[OFR2] scandium gallium sulfide Sc2GaS (C2/m): V/N = 18.8 A^3/atom
[HSE06] Ru2IrZn6Pd3 intermetallic (Cmmm): formation energy from the elements = -0.36 eV per atom
[rev-vdW-DF2] Ca3SeC3 (P-6m2): hole effective mass m_h* harmonically averaged over directions = 0.634 mₑ
[PBEsol] gallium aluminum nitride GaAl3N4 (R3m), at 8 GPa: V/N = 10.3 A^3/atom
[N12] silica (SiO2) (P6322): calculated min. direct gap = 6.182 eV [experiment: SiO2 (P42/mnm): optical gap = 8.75 eV (single crystal, 290 K, optical absorption threshold)]
[PBEsol] Nb6SnBi intermetallic (Pm-3): lowest zone-centre optic mode frequency (negative when imaginary) = 85.53 cm⁻¹
[PBEsol] NaC2S2 (C2/m): static dielectric constant = 8.6
[r2SCAN] SnC (R3m) (remark: doubtful): average high-frequency dielectric constant = 9.417, directionally averaged long-wavelength refractive index = 3.069
[OFR2] CsRbSeF6 (P3m1): calculated electronic band gap = 4.03 eV
[HSE06@PBE] B3N2P (I-4m2): calculated electronic band gap = 2.18 eV
[CAM-B3LYP] tin dioxide (SnO2) (Pbca), +1% biaxial strain in the (001) plane (remark: doubtful: this method may have relaxed the cell to another structure than the given one; without LO-TO splitting): highest phonon wavenumber at q = 0 (without LO–TO splitting) = 743 cm⁻¹ [experiment: unstrained SnO2 (rutile (cassiterite), P42/mnm): highest zone-centre phonon = 773 cm⁻¹ (Raman)]
[PBEsol] yttrium scandium oxide Y2Sc6O (Fm-3m): Poisson's ratio (Voigt–Reuss–Hill average) = 0.403
[HSE06] iron rhodium cobalt silicide FeRhCoSi (F-43m), +2% uniaxial strain along [001]: net magnetization = 1.50 μB/atom
[PBEsol] SnGe2SiS8 (P-4) (remark: without LO-TO splitting): highest phonon wavenumber at q = 0 (without LO–TO splitting) = 528 cm⁻¹
[PBEsol+D3(BJ)] MgPbZnSe3 (P3m1): electron band mass = 0.58 mₑ
[PBEsol] MgZn2SSeTe (P1) (remark: doubtful): average high-frequency dielectric constant = 6.619, directionally averaged long-wavelength refractive index = 2.573
[PET-MAD-S 1.6 (machine-learned potential)] CaBr2Cl2 (P-1): compression modulus = 15 GPa
[r²SCAN+SOC] potassium lead iodide K2PbI4 (C2/m) (remark: doubtful: it includes the strain energy of another functional's geometry): formation energy from the elements = -1.37 eV per atom
[PBEsol] HgZnSSe (P3m1): lowest zone-centre optic mode frequency (negative when imaginary) = 31.85 cm⁻¹, average κ_L at 300 K = 1.044 W/mK, phonon thermal conductivity κ_ph in the plane normal to c at 300 K = 1.247 W/mK, lattice contribution to the c-axis thermal conductivity at 300 K = 0.639 W/mK, directionally averaged lattice thermal conductivity at 300 K without isotope scattering = 1.056 W/mK
[r2SCAN] Hf5Cr intermetallic (P4/mmm): V/N = 20.8 A^3/atom
[r²SCAN+SOC] rock-salt InAs (Fm-3m), -1% biaxial strain in the (001) plane: V/N = 22.6 A^3/atom [experiment: unstrained InAs (F-43m): volume = 27.79 Å³/atom (diffraction)]
[HSE12s] Sc3In intermetallic (P63/mmc), on the lattice of Ti3In: calculated electronic band gap = 0.00 eV
[r2SCAN] MnRuNiAl intermetallic (F-43m): elastic Debye temperature θ_D = 515.9 K
[PET-MAD-S 1.6 (machine-learned potential)] gallium tantalate (GaTaO4) (Cmmm), +1% uniaxial strain along [100]: V/N = 10.9 A^3/atom
[PBEsol] ZnB2GeO6 (R-3): G_Hill = 84.40 GPa, E_Hill = 218.4 GPa, c11 = 393.6 GPa, c12 = 140.0 GPa, c13 = 92.15 GPa
[PET-OMat-S (machine-learned potential)] NiMoO3 (R-3), -2% biaxial strain in the (0001) plane (remark: doubtful: it relaxed to a cell whose proportions differ from the given one's by over 8%): lowest zone-centre optic mode frequency (negative when imaginary) = 152.9 cm⁻¹
[r2SCAN] GeSnSTe (C2/m) (remark: without LO-TO splitting): highest phonon wavenumber at q = 0 (without LO–TO splitting) = 209 cm⁻¹
[HSE06] Sc2RuNi intermetallic (Fm-3m): calculated electronic band gap = 0.00 eV
[RS-DDH] rubidium potassium indium bromide Rb2KInBr4 (P2/m): calculated min. direct gap = 5.184 eV
[PBEsol] AgInSiTe4 (I-4): formation energy from the elements = -0.15 eV per atom
[r²SCAN0] 3R-tungsten disulfide (R3m), +0.5% uniaxial strain along [11-20]: calculated min. direct gap = 3.067 eV [experiment: unstrained WS2 (3R, R3m): smallest direct gap = 2.06 eV (77 K, A exciton transition energy, exciton binding not added)]
[SevenNet-l3i5 (machine-learned potential)] barium copper arsenide BaCuAs2 (Cmcm) (remark: without LO-TO splitting): highest phonon wavenumber at q = 0 (without LO–TO splitting) = 169 cm⁻¹